Calculations on LiNa3I4 (I-42m) with PBEsol yield a single-crystal elastic constant C33 of 13.02 GPa, a single-crystal elastic constant C44 of 2.97 GPa, an ω_max(Γ) of the simulation cell of 273.9 cm-1, a Poisson's ratio νH in the Hill approximation of 0.427, a longitudinal sound speed in the polycrystalline material of 2.229 km s⁻¹ and an isotropic aggregate VS of 0.795 km s⁻¹. Calculations on rhombohedral MgS₃Se₂Zn₄ (R3m) (ε_[11̄00] = +2.4%, uniaxial) with PBEsol+D3(BJ) yield an atomic volume of 21 Å³/atom. With LDA, we obtain for c-boron nitride (ε_[001] = +1%, uniaxial) an average electronic part of the relative permittivity of 4.537, a n∞ (orientational average) of 2.130 and a ne − no of 0.013. Measurements on unstrained BN (F-43m) find an electronic permittivity of 4.5 and a refractive index of 2.1 (300 K, infrared). Measurements on unstrained BN (hexagonal layered (hBN), P63/mmc) find a size of the birefringence of 0.9 (single crystal, at 250 nm, optically negative, imaging spectroscopic ellipsometry). With PBEsol, we obtain for tetragonal Cd₂O₅Zn₃ (I4̄m2) a lowest Γ-point phonon frequency excluding acoustic modes (imaginary reported as negative) of 47.57 cm-1, an average lattice thermal conductivity at 300 K of 13.29 W m⁻¹ K⁻¹, a κph(300 K) perpendicular to the c axis of 16.47 W m⁻¹ K⁻¹ and an average κL at 300 K (isotopically pure) of 14.00 W m⁻¹ K⁻¹. With r²SCAN, we obtain for trigonal CGe₄Si (P3m1) (at 1.5 gigapascals) an average DOS within approximately ±0.2 eV of the Fermi level of 0.071 states/eV per atom. Calculations on cubic Au₄BiIn₄Sb₃ (P4̄3m) (constrained to the In₄Ni₄BiSb₃ lattice) with r2SCAN-L yield an average DOS within approximately ±0.4 eV of the Fermi level of 0.452 states/eV per atom. Calculations on CsRb2KH4 (P4/mmm) (-4.5% biaxial strain in the (001) plane, other dimensions held) with HSE06 yield a lowest Γ-point phonon frequency excluding acoustic modes (imaginary reported as negative) of 37.99 cm-1. With r²SCAN, we obtain for tetragonal Mg₂N₄SiSn (I4̄2m) (at 8 gigapascals) (remark: without LO-TO splitting) a top zone-centre optical mode of 828 cm-1.